DFT results

Crystal	Symmetry	Theory	Result	observed
Bi2 O1 S2	P4/nmm, tetragonal	HSE06 hybrid DFT	theoretical least direct gap 1.28 eV	band gap = 0.99 eV (tetragonal layered, CeOBiS2 type, powder, diffuse reflectance)
Ca1 O4 Sr1 Ti1	P4/nmm, tetragonal	r2SCAN meta-GGA	theoretical least direct gap 2.62 eV	-
wurtzite-kesterite Ag2ZnSiS4	-	HSE06 hybrid DFT	theoretical least direct gap 3.07 eV; theoretical band gap with spin-orbit coupling 2.95 eV	optical gap = 3.28 eV (at an unstated temperature, by diffuse reflectance spectroscopy), band gap = 3.28 eV (monoclinic, direct)
S2 Se1 Zn3	I-4m2, tetragonal	HSE06 hybrid DFT	theoretical least direct gap 2.94 eV; theoretical band gap with spin-orbit coupling 2.85 eV	-
Nb2 Se4 Sr1	Cmm2, orthorhombic	HSE06 hybrid DFT	theoretical least direct gap 1.21 eV; theoretical band gap with spin-orbit coupling 1.07 eV	-
Ag1 F6 Ge1 K1	P321, trigonal	HSE06 hybrid DFT	theoretical least direct gap 5.00 eV; theoretical band gap with spin-orbit coupling 4.86 eV; density 3.57 g/cm³; energy above competing phases -12 meV/atom	-
Bi1 Ca1 Mg1 O6 Ta1	P2_1, monoclinic	r2SCAN meta-GGA	theoretical least direct gap 4.19 eV	-
GaAl3Te4	P3m1	HSE06 hybrid DFT	theoretical least direct gap 2.05 eV; theoretical band gap with spin-orbit coupling 1.24 eV	-